Simulation summary

1. NbS2 in P-3m1, +3% biaxial strain in the (0001) plane: PBE+D3(BJ) out-of-plane strain normal to (0001) -1.168 %
2. BaPbHf2O6 in P4/mmm: GGA-PBEsol volume 14.1 Å³/atom
3. zinc-blende HgSe in F-43m: SevenNet-0 (machine-learned potential) volume 30.9 Å³/atom; vs measured: volume 27.98 Å³/atom (diffraction)
4. cubic Laves phase ZrZn2: SCAN density of states N(E) averaged over approximately E_F ± 0.2 eV 1.228 states/eV per atom